Task: estimate the DFT-PBE result for the neutral Zn vacancy (VZn) (12-fold site) in Cu5Zn8 in I-43m (26-atom supercell) (remark: doubtful: the average over energy may be far from the value at the Fermi level itself, and can even change the other way).
Answer: density of states within about 0.4 eV of the Fermi energy 0.262 states/eV per atom

Task: estimate the DFT-PBE result for a neutral Se antisite on the S site (SeS) (site 2 of 4) in a sheet of Hf3S4Se2 (27-atom supercell).
Answer: E_vac − E_CBM 5.01 eV

Task: estimate the WC result for Fe2As in P4/nmm.
Answer: magnetization M 1.04 Bohr magnetons per atom

Q: What does PET-OMat-S+D3(BJ) (machine-learned potential) give for Br substituting for S (site 5 of 6) in Mo4S6SeTe in Pm (1 in 12)?
A: The energy of substitution is 0.88 eV.

Q: What does DFT-PBE give for the (110) surface plane of ReTe2 in Pa-3 (d_slab = 6.9 Å)?
A: The WF is 4.53 eV.

Task: estimate the HSE06+D3(BJ) result for Al2AsP in P-4m2 (remark: doubtful: it includes the strain energy of another functional's geometry).
Answer: E_mix (ref. AlP and AlAs, both F-43m) 6.372 meV/atom

Task: estimate the DFT-HSE06 result for α-B6O.
Answer: calculated largest E_g near the Fermi energy 2.797 eV and calculated occupied-unoccupied gap 2.797 eV

In experiments on bulk HfO2 (monoclinic, P21/c), the smallest direct gap is 5.61 eV (powder, 300 K, diffuse reflectance).
Q: What does rVV10 give for the (100) surface of HfO2 in Pca21 (5.2 Å film)?
A: The calculated smallest direct gap is 3.965 eV.

Q: What does PBE+D3(BJ) give for CaCd2Sb2 in P-3m1?
A: The calculated smallest direct gap is 0.352 eV.

Task: estimate the DFT-PBE result for the (100) surface plane of HfZrAl6 in I4mm (d_slab = 6.0 Å).
Answer: density of states within about 0.2 eV of the Fermi energy 0.674 states/eV per atom

Q: What does DFT-PBEsol give for the (11-20) surface plane of ScAlN2 in R-3m (d_slab = 6.0 Å)?
A: The ⟨d_NN⟩ is 1.969 angstrom, the slab thickness between the outermost nuclei is 4.607 angstrom and the closest atom–atom distance is 1.901 angstrom.

Q: What does DFT-PBE give for Fe4Pt4Ni3Pd in P1?
A: The crystallographic density D_x is 13.24 g/cm³, the ⟨d_NN⟩ is 2.577 angstrom, the cell parameter a is 5.299 angstrom, the lattice parameter b is 5.301 angstrom, the lattice parameter c is 6.962 angstrom and the mean nearest-neighbour (NN) distance of nickel for a coordination number of 12 is 2.665 angstrom.

Q: What does DFT-PBE give for Hf2SiGeO8 in P-4m2 (remark: doubtful)?
A: The mean nearest-neighbour (NN) distance of germanium for a coordination number of 4 is 1.747 angstrom.

Q: What does DFT-PBE give for a neutral S-on-Mo antisite (site 1 of 3) in NbMo3S7Se in P3m1 (36-atom cell)?
A: The density of states within about 0.4 eV of the Fermi energy is 0.301 states/eV per atom.

Task: estimate the PW91 result for MnWCoNi in Fmmm (remark: doubtful: it includes the strain energy of another functional's geometry).
Answer: E_mix (ref. Mn2CoNi and W2CoNi, both Pmmm) -40.69 meV/atom

Q: What does DFT-PBE give for the (11-20) surface of SrPbCl4 in R-3m (10.0 Å film)?
A: The ⟨d_NN⟩ is 2.845 angstrom, the slab thickness between the outermost nuclei is 8.256 angstrom and the closest atom–atom distance is 2.726 angstrom.

Q: What does DFT-PBEsol give for the (110) surface plane of double perovskite Ba2ZnMoO6 (d_slab = 8.7 Å)?
A: The VBM depth below vacuum is 5.16 eV.

Experimentally, CaF2 (Pnma) has a = 6.018, b = 3.614, c = 7.023 Å (single crystal, single-crystal X-ray diffraction, on the paper's own axes). Experimentally, CaF2 (cubic, Fm-3m) has a density of 3.18 g/cm³ (293 K).
Task: estimate the DFT-PBE result for CaF2 in Pnma.
Answer: cell parameter a 6.005 angstrom, lattice parameter b 3.644 angstrom, lattice parameter c 7.075 angstrom, crystallographic density D_x 3.350 g/cm³, ⟨d_NN⟩ 2.333 angstrom and closest atom–atom distance 2.331 angstrom

Task: estimate the rev-vdW-DF2 result for the (11-20) surface plane of BeGeAs2 in R3m (d_slab = 3.8 Å).
Answer: E_vac − E_CBM 4.55 eV

Q: What does DFT (LDA) give for the neutral S vacancy (VS) in SnPtSSe3 in P3m1 (24-atom supercell)?
A: The density of states within about 0.4 eV of the Fermi energy is 0.224 states/eV per atom.

Q: What does DFT-PBE give for the (101) surface plane of ThCr2Si2-type BaRu2As2 (d_slab = 11.8 Å)?
A: The density of states within about 0.2 eV of the Fermi energy is 0.649 states/eV per atom.

Task: estimate the PET-OMat-S (machine-learned potential) result for Te substituting for P (site 1 of 4) in InGa3P4 in R3m (1 in 16).
Answer: energy of substitution 0.71 eV

Task: estimate the LAK result for the (11-20) surface of PbSnSeTe in R3m (8.9 Å film).
Answer: VBM depth below vacuum 4.73 eV

Measurements on Pb (Fm-3m) find a volume of 30.32 Å³/atom (diffraction).
Q: What does RPBE give for fcc Pb?
A: The average volume per atom is 33.8 Å³/atom.

Experiment gives Ti (Im-3m) a volume of 17.68 Å³/atom (298 K, diffraction).
Task: estimate the MACE-MPA-0 (machine-learned potential) result for Ti in Im-3m.
Answer: average volume per atom 17.0 Å³/atom

Task: estimate the DFT-r2SCAN result for the (11-20) surface plane of RuCoNiGe6 in P3m1 (d_slab = 8.1 Å) (remark: doubtful: it includes the strain energy of another functional's geometry).
Answer: surface formation energy 1.08 J m⁻²

Q: What does DFT-PBEsol give for the neutral Ge vacancy (VGe) (site 7 of 9) in SnGe9 in R3m (30-atom supercell)?
A: The density of states within about 0.4 eV of the Fermi energy is 0.236 states/eV per atom.

Q: What does DFT-PBEsol give for the neutral Si vacancy (VSi) (next to 2 C) in CSi3 in P-4m2 (32-atom supercell)?
A: The largest atomic shift in the host crystal is 0.518 angstrom.

Q: What does HSE06@PBE give for a (110) film of BP (about 10 Å thick)?
A: The VBM depth below vacuum is 6.02 eV.

Task: estimate the DFT (LDA) result for the (11-20) surface plane of GaAlNAs in R3m (d_slab = 3.5 Å) (remark: doubtful: it includes the strain energy of another functional's geometry).
Answer: surface formation energy 0.38 J m⁻²

Q: What does DFT-r2SCAN give for the (010) surface of Ga2AlPAs2 in Cm (4.0 Å film)?
A: The calculated energy gap is 2.13 eV.

Task: estimate the rSCAN result for a neutral Bi antisite on the Tl site (BiTl) in TlBi2 in P6/mmm (Bi-rich environment, 36 atoms per supercell) (remark: doubtful: it includes the strain energy of another functional's geometry).
Answer: energy of formation 0.83 eV